{"compound": "RhIr2Te6", "space_group": "C2/m", "system": "Bi substituting for Ir, 1 in 12", "method": "r²SCAN+SOC", "remark": "doubtful: it includes the strain energy of another functional's geometry", "substitution energy [eV]": 2.25}
{"compound": "Co2Te2ClBr", "space_group": "Pmm2", "method": "r2SCAN meta-GGA", "net magnetic moment [μB per atom]": 0.04}
{"compound": "Nb4GeC2Sb", "space_group": "P-6m2", "system": "V_C[0] center, 32-site supercell", "method": "HSE06 hybrid DFT", "density of states within about 0.4 eV of the Fermi level [states/eV per atom]": 0.348}
{"compound": "strontium oxyorthosilicate", "space_group": "P4/ncc", "system": "Ge_O center (4-fold site), substituted fraction x = 1/20", "method": "HSE06 hybrid DFT", "calculated widest gap near the Fermi level [eV]": 2.490, "calculated gap between filled and empty levels [eV]": 2.490}
{"compound": "NiIn6", "space_group": "P4/mmm", "system": "Al substituting for In (site 3 of 3), 1 in 24", "method": "BEEF-vdW", "remark": "doubtful: it includes the strain energy of another functional's geometry", "substitution energy [eV]": 0.07}
{"compound": "Ti6CuAl2", "space_group": "P-62m", "method": "DFT (PBEsol)", "volume [Å³ per atom]": 16.0}
{"compound": "PtIr5Sc6", "space_group": "Cmmm", "method": "DFT (PBEsol)", "density of states within about 0.4 eV of the Fermi level [states/eV per atom]": 0.370}
{"compound": "Y3AlSe2", "space_group": "Immm", "system": "(001) surface, 19.0 Å film", "method": "HSE12s", "remark": "doubtful: it includes the strain energy of another functional's geometry", "surface energy [J/m²]": 1.03}
{"compound": "Mo4BSi (101)", "space_group": "P4/mcc", "system": "5.5-Å-thick slab", "method": "DFT (PBEsol)", "density of states within about 0.2 eV of the Fermi level [states/eV per atom]": 0.677}
{"compound": "strontium hydride fluoride", "space_group": "P4/nmm", "method": "HSE06 hybrid DFT", "lattice constant a [Å]": 4.130, "lattice constant c [Å]": 5.837, "density [g/cm³]": 3.591, "mean distance to the nearest neighbour [Å]": 2.524, "shortest distance between two atoms [Å]": 2.516}
{"compound": "CoGa2", "space_group": "P21/m", "system": "Cd substituting for Ga (11-fold site), 1 in 24", "method": "r²SCAN+SOC", "remark": "doubtful: it includes the strain energy of another functional's geometry", "substitution energy [eV]": 0.90}
{"compound": "Pd2TlSe3", "space_group": "P-3m1", "system": "Cu substituting for Pd (6-fold site), 1 in 12", "method": "PET-OMat-S (machine-learned potential)", "substitution energy [eV]": 0.99}
{"compound": "AuZr (100)", "space_group": "P4/nmm", "system": "12.3-Å-thick slab", "method": "r²SCAN+SOC", "remark": "doubtful: it includes the strain energy of another functional's geometry", "surface energy [J/m²]": 1.94}
{"compound": "Hf2Ta3Si4", "space_group": "P21/c", "system": "neutral Si vacancy (next to 4 Hf, 1 Si and 4 Ta), 36-atom cell", "method": "r²SCAN+rVV10", "density of states within about 0.4 eV of the Fermi level [states/eV per atom]": 0.292}
{"compound": "BaPd4Bi2", "space_group": "P42/mnm", "method": "HISS", "density of states within about 0.4 eV of the Fermi level [states/eV per atom]": 0.389}
{"compound": "MgZr2Au3", "space_group": "P4/mmm", "method": "DFT-LDA", "remark": "doubtful: it includes the strain energy of another functional's geometry", "formation energy [eV per atom]": -0.59}
{"compound": "Hg2Cd2MgO5", "space_group": "C2/m", "method": "r2SCAN meta-GGA", "volume [Å³ per atom]": 13.1}
{"compound": "gamma′-Co3Ta", "system": "Pd_Ta center, substituted fraction x = 1/8", "method": "PET-OMat-S (machine-learned potential)", "substitution energy [eV]": 2.52}
{"compound": "WZrSi", "system": "thin (001)-oriented layer, ≈8-Å-thick layer with the outermost Zr substituted by Ta, indices in the ordered crystal's lattice basis", "method": "DFT (PBEsol)", "mean distance to the nearest neighbour [Å]": 2.572, "height between the outermost atoms [Å]": 6.396, "distance from a replaced site to the nearest atom of the rest of the film [Å]": 2.629}
{"compound": "MnTe2", "space_group": "P-3m1", "method": "HSE06 hybrid DFT", "remark": "doubtful: it includes the strain energy of another functional's geometry", "formation energy [eV per atom]": -0.34, "experiment": "MnTe2 (Pa-3): formation enthalpy = -124.7 kJ/mol (powder, 298 K, EMF with liquid electrolyte)"}
{"compound": "Mg3TaPd4", "space_group": "P4/mmm", "system": "(110) surface, 10.3 Å film", "method": "r2SCAN meta-GGA", "work function [eV]": 4.11}
{"compound": "ZrScSr2O6", "space_group": "P21/c", "system": "Sr_Sc[0] center, 40-atom cell, chemical potentials of the pure elements", "method": "HSE06 hybrid DFT", "remark": "doubtful: it includes the strain energy of another functional's geometry", "formation energy [eV]": 6.91}
{"compound": "δ-molybdenum mononitride", "space_group": "P63mc", "system": "Pd_Mo center (site 1 of 2), substituted fraction x = 1/16", "method": "HSE06 hybrid DFT", "density of states within about 0.4 eV of the Fermi level [states/eV per atom]": 0.245}
{"compound": "MgRuO4", "space_group": "P2/c", "method": "HSE06 hybrid DFT", "density of states within about 0.4 eV of the Fermi level [states/eV per atom]": 0.268}
{"compound": "Ca2Cu4SiGe", "space_group": "P-3m1", "method": "HSE06 hybrid DFT", "density of states within about 0.4 eV of the Fermi level [states/eV per atom]": 0.276}
{"compound": "TaSr2O4", "space_group": "I4/mmm", "system": "V_O[0] center (next to 2 Ta), 35-site supercell", "method": "HSE06 hybrid DFT", "density of states within about 0.4 eV of the Fermi level [states/eV per atom]": 0.118}
{"compound": "InSc2Se", "space_group": "R-3m", "method": "r2SCAN meta-GGA", "lattice constant a [Å]": 3.688, "lattice constant c [Å]": 22.82, "density [g/cm³]": 5.258, "mean distance to the nearest neighbour [Å]": 2.776, "shortest distance between two atoms [Å]": 2.691}
{"compound": "IrZrAs (11-20)", "space_group": "P-6m2", "system": "8.7-Å-thick slab", "method": "PET-MAD-S 1.6 (machine-learned potential)", "surface energy [J/m²]": 1.59}
{"compound": "iridium", "system": "Zr_Ir center, substituted fraction x = 1/27", "method": "DFT (PBEsol)", "density of states within about 0.4 eV of the Fermi level [states/eV per atom]": 0.892}
{"compound": "Y2Sc5InN8", "space_group": "C2/m", "system": "Cd substituting for Y, 1 in 6", "method": "HSE06 hybrid DFT", "calculated widest gap near the Fermi level [eV]": 1.655, "calculated gap between filled and empty levels [eV]": 0.000}
{"compound": "PdRa2O3", "space_group": "Immm", "method": "PET-MAD-S 1.6 (machine-learned potential)", "volume [Å³ per atom]": 18.6}
{"compound": "Al3RuHf2", "space_group": "R-3m", "system": "V_Al[0] center, 24-atom cell, chemical potentials of the pure elements", "method": "N12", "formation energy [eV]": 2.76}